{"compound": "C30H12O4", "space_group": "P-1, #2", "system": "8 GPa", "method": "rVV10", "theoretical direct gap E_g,dir [eV]": 1.099, "measured": "C30H12O4 (P-1): optical gap = 2.2 eV (film, UV-vis absorption onset)"}